When InN (F-43m) (-1% uniaxial strain along [110]) is calculated with HSE06 hybrid DFT, the calculated E$_g$ is 0.46 eV. When unstrained InN (zincblende, F-43m) is measured, the band gap is 0.61 eV (direct).

When Ta$_3$MoGeP$_3$ (Amm2) is calculated with HSE06 hybrid DFT, the mean density of states in a window of roughly ±0.2 eV centred on E$_F$ is 0.191 states/eV per atom.

We ran r2SCAN meta-GGA on HfSnO$_4$ (C2/c) (+0.75% biaxial strain in the (100) plane) and found that its V/N is 11.5 Å³ per atom.

We ran r2SCAN meta-GGA on BeCdSe$_2$ (Cm) (-2.25% biaxial strain in the (010) plane, other dimensions held) and found that its mean in-plane stress σ$_∥$ (positive = tensile) is -3.867 GPa.

When ZrVAg (P4/nmm) (at 2.5 GPa) is calculated with SG4, the V/N is 17.0 Å³ per atom.

We ran r2SCAN meta-GGA on Al$_3$BAs$_4$ (Amm2) and found that its heat of formation is -0.33 eV/atom.

We ran DD-r²SCANH on SiGe (P$\bar{6}$m2) (+2.4% shear strain between [0001] and [11-20]) and found that its calculated E$_g$ is 0.91 eV. Measurements on Si0.5Ge0.5 (alloy, amorphous) find an optical gap of 1.43 eV (film, hydrogenated a-Si,Ge:H, about 50 at.% Ge, magnetron sputtered, Tauc plot).

We ran HSE06 hybrid DFT on MgBePb$_2$P$_2$As$_2$ (P1) and found that its calculated E$_g$ is 0.62 eV.

When Nb$_2$CSb MAX phase is calculated with r2SCAN meta-GGA (remark: without LO-TO splitting), the highest phonon wavenumber at q = 0 (without LO–TO splitting) is 586 cm-1.

When In$_2$BP$_3$ (I$\bar{4}$m2) (+1.5% uniaxial strain along [001]) is calculated with GGA-PBEsol (remark: without LO-TO splitting), the highest phonon wavenumber at q = 0 (without LO–TO splitting) is 603 cm-1.

When Mo3Ni (Cmmm) is calculated with DFT-LDA, the V/N is 13.8 Å³ per atom.

When Ca2SnF8 (C2/m) (on the lattice of Sr2SnF8) is calculated with HSE06 hybrid DFT, the calculated E$_g$ is 6.89 eV.

When InAl$_2$N$_3$ (P$\bar{3}$m1) (at 6 GPa) is calculated with WC, the calculated E$_g$^dir is 3.067 eV.

We ran HSE12s on B$_2$S$_3$ (Cmc2$_1$) (-0.5% uniaxial strain along [100]) and found that its calculated E$_g$ is 3.13 eV. Measurements on unstrained B2S3 (phase not stated) find a band gap of 3.7 eV.

We ran PET-OMAD-S (machine-learned potential) on Ti$_3$GeO$_8$ (P$\bar{4}$m2) (remark: doubtful: the cell and its end members may not have kept one structure) and found that its energy of mixing ΔE$_{mix}$ (reference states: TiO$_2$ and GeO$_2$, both in space group Fd$\bar{3}$m) is -29.51 meV atom⁻¹.

We ran r²SCAN+SOC on ScPb (Cmcm) and found that its mean density of states in a window of roughly ±0.2 eV centred on E$_F$ is 0.570 states/eV per atom and its mean carrier speed at the Fermi energy is 4.326 10⁵ m/s.

We ran r2SCAN meta-GGA on WMoC (P-3m1) and found that its lattice parameter a is 3.053 Å, its cell parameter along the c axis is 9.298 Å, its density ρ is 12.91 g/cc and its average nearest-neighbor distance ⟨d$_{NN}$⟩ is 2.113 Å.

We ran EAM (force field) on TiPd2 (I4/mmm) (+2% uniaxial strain along [100]) and found that its V/N is 16.3 Å³ per atom.

We ran GW (G0W0 from PBE) on Ca$_4$AsP$_{11}$ (P1) (+1% biaxial strain in the (100) plane) and found that its calculated E$_g$ is 1.78 eV.

We ran GAM on ZrNi$_2$Si$_2$ (I4/mmm) and found that its V/N is 13.1 Å³ per atom. Measurements on it find a volume of 13.61 Å³/atom (diffraction).

We ran DFT-LDA on Cs2Na2MgZnO4 (C2) and found that its V/N is 15.9 Å³ per atom.

We ran r2SCAN meta-GGA on CsCuS (Cmcm) (+2.4% uniaxial strain along [010], other dimensions held) and found that its minimum optical phonon frequency ω$_{min}$ at the Γ point (imaginary modes negative) is 34.80 cm-1, its ε$_∞$ (isotropic average) is 3.835 and its n$_{avg}$ (long-wavelength limit, mean over directions) is 1.958.

We ran GGA-PBEsol on Sr$_2$ZrMnO$_6$ (Fm$\bar{3}$m) (remark: not the ground state) and found that its heat of formation is -2.89 eV/atom.

We ran SevenNet-0+D3(BJ) (machine-learned potential) on AgMg2InO4 (I-42m) and found that its compression modulus is 103 GPa.

We ran r2SCAN meta-GGA on TaNb$_2$Mo$_5$ (I4/mmm) and found that its mean density of states in a window of roughly ±0.2 eV centred on E$_F$ is 0.479 states/eV per atom.

When In$_2$BNSb$_2$ (Cm) is calculated with DFT-LDA, the mean density of states in a window of roughly ±0.2 eV centred on E$_F$ is 0.207 states/eV per atom.

We ran r2SCAN meta-GGA on ScMnAsO (P4/nmm) (-0.5% biaxial strain in the (001) plane) and found that its strain component in the direction normal to (001) is 0.413 %.

We ran r2SCAN meta-GGA on ScPt2Zn3 (P6/mmm) and found that its heat of formation is -0.73 eV/atom.

When KAuI$_2$ (C2/m) is calculated with GGA-PBEsol, the total (electronic + ionic) dielectric constant is 4.1.

We ran DFT-LDA on PdTeBr$_2$ (P2$_1$/m) (remark: doubtful: it includes the strain energy of another functional's geometry) and found that its heat of formation is -0.61 eV/atom.

We ran r²SCAN50 on chalcopyrite-type BeSiP$_2$ and found that its calculated E$_g$ is 3.95 eV.

When Ba$_4$TeSeH$_4$ (Cmmm) is calculated with LDA+SOC (remark: doubtful: it includes the strain energy of another functional's geometry), the energy of mixing ΔE$_{mix}$ (reference states: Ba$_2$TeH$_2$ and Ba$_2$SeH$_2$, both in space group I4/mmm) is 11.97 meV atom⁻¹.